DFT results

| compound | space group | method | remark | top zone-centre optical mode [1/cm] | experiment |
|---|---|---|---|---|---|
| Ti2Nb2MoN5 | Cm, no. 8 | PET-OMAD-S (machine-learned potential) | without LO-TO splitting | 595 | - |
| zinc blende scandium mononitride | - | PBE | without LO-TO splitting | 483 | ScN (Fm-3m): highest zone-centre phonon 340.7 cm⁻¹ (film, spectroscopic ellipsometry) |